Computed values

At the WC level, B2 LuAu [Pm3̄m] (+3% biaxial strain parallel to (001)) shows a cell volume per atom of 21.7 A^3/atom. Measurements on unstrained LuAu (Pm-3m) find a volume of 21.35 Å³/atom (diffraction).

At the GGA-PBEsol level, ordered TiNiGe₀.₂₅Si₀.₇₅ [Pm] (under 4 GPa) shows a cell volume per atom of 12.7 A^3/atom.

According to PET-OMat-S (machine-learned potential), Li1 Si1 Y1 [P6̄2m] (-3.6% biaxial strain parallel to (0001)) has a cell volume per atom of 19.1 A^3/atom.

At the GGA-PBEsol level, ferroelectric orthorhombic hafnium oxide shows a cell volume per atom of 10.9 A^3/atom. When HfO2 (P21/c) is measured, the volume is 11.53 Å³/atom (diffraction).

At the PET-OMat-S (machine-learned potential) level, SrCaGa2H2F8 [I4/mmm] (-2% biaxial strain in the (100) plane) shows a cell volume per atom of 13.5 A^3/atom.

According to PET-OMAD-S (machine-learned potential), TaNbWC3 [P3m1] (-0.75% uniaxial strain along [0001]) has a cell volume per atom of 10.7 A^3/atom.

According to GGA-PBEsol, Ir2 Ni1 Pt1 Si4 [Pm] has a cell volume per atom of 13.9 A^3/atom.

According to PET-OMat-S (machine-learned potential), titanium dioxide-II has a cell volume per atom of 10.5 A^3/atom. Measurements on TiO2 (P42/mnm) find a volume of 10.41 Å³/atom (diffraction).

According to MACE-MPA-0+D3(BJ) (machine-learned potential), ordered Ga₀.₄Al₀.₆P₀.₄As₀.₆ [R3m] (uniaxially strained by +1% along [11̄00]) has a cell volume per atom of 21.8 A^3/atom.

At the GGA-PBEsol level, Al1 In1 O3 [R3c] shows a cell volume per atom of 10.3 A^3/atom.

According to GGA-PBEsol, BaSrTi2O6 [Cm] has a cell volume per atom of 12.3 A^3/atom.

At the GGA-PBE level, rock-salt lead telluride [Fm3̄m] shows a cell volume per atom of 35.2 A^3/atom. Experimentally, PbTe (Fm-3m) has a volume of 33.60 Å³/atom (diffraction).

At the PBE+D3(BJ) level, Hf1 Nb1 S8 Sn2 [Cm] (+0.5% biaxial strain parallel to (100)) shows a cell volume per atom of 21.9 A^3/atom.

According to MACE-MPA-0 (machine-learned potential), In2O3 [P-3m1] has a cell volume per atom of 13.0 A^3/atom. Experiment gives In2O3 (R-3c) a volume of 12.61 Å³/atom (diffraction).

At the r2SCAN+D3(BJ) level, AlP [Pa-3] shows a cell volume per atom of 18.6 A^3/atom.

At the PET-MAD-S 1.6 (machine-learned potential) level, ordered TiGe₀.₂₅Si₁.₇₅ [C2] (uniaxially strained by -2.4% along [010]) shows a cell volume per atom of 13.8 A^3/atom.